First-principles data

crystal; symmetry; case; theory; remark; result; measured
orthorhombic BaPbZr2O6; Amm2, No. 38; -; PBEsol+U; -; mean electron effective mass 0.64 m_e; -
SnSe2; -; nanosheet; DFT (PBEsol); -; electron affinity 5.38 eV; -
monoclinic CoIr2RuSi4; Pm, No. 6; pressure: 12 GPa; DFT (PBE); -; net magnetic moment 0.03 μB/atom; -
corundum-type In2O3; R-3c, No. 167; -; rSCAN; -; calculated smallest direct gap 1.802 eV; In2O3 (cubic bixbyite, Ia-3): band gap 2.9 eV
rhombohedral LuNi3Al9; R32, No. 155; -; DFT (PBE); -; net magnetic moment 0.00 μB/atom; -
tetragonal SrCaZrTiO6; P-42c, No. 112; +2% strain along the [001] axis, no transverse cell relaxation; r2SCAN+D3(BJ)-ATM; -; "hole mass (harmonic mean over directions) 1.433 m_e; energy relative to the unstrained cell 5.476 meV/atom; uniaxial stress, positive in tension 6.794 GPa"; -
body-centered cubic W; -; -; revTPSS; -; density of states at the Fermi level 0.410 states/eV per atom; -
hexagonal Cd4As2Se; P-6m2, No. 187; -; DFT-LDA; -; density of states within about 0.2 eV of the Fermi level 0.084 states/eV per atom; -
trigonal HfSnSSe3; P3m1, No. 156; -3% biaxial strain parallel to (0001); PBE+D3(BJ); doubtful: the gap is so narrow that the bands may be crossed or inverted; calculated smallest direct gap 0.714 eV; -
tetragonal NaLiSe; P4/nmm, No. 129; -; DFT-LDA; -; volume 20.7 Å³/atom; -
delafossite CuInO2; R-3m; +2% biaxial strain in the (0001) plane; DFT (PBE); -; volume 14.5 Å³/atom; unstrained CuInO2 (R-3m): volume 13.60 Å³/atom (diffraction)
C5Si; P3m1; +1.5% biaxial strain in the (0001) plane, other dimensions held; PBE0; -; calculated smallest direct gap 5.178 eV; -